First-principles data

formula  symmetry  system  method  theoretical minimum vertical band gap [eV]  experiment
AlB3N3P  Cm  +3% biaxial strain in the (001) plane  MS2  2.075  -
cubic Mg2Si  -  -  HSEsol  2.532  smallest direct gap 2.17 eV (roughly, at 77 K, by reflectivity)
ordered ZnSi0.5Ge0.5P2  Pc, #7  biaxial ε∥ = +1.2%, (010) plane  HSE06@PBE  1.964  -
ordered Cd0.25Zn0.75S0.75Se0.25  Pm, #6  biaxial ε∥ = +0.5%, (001) plane  HSE06@PBE  2.692  -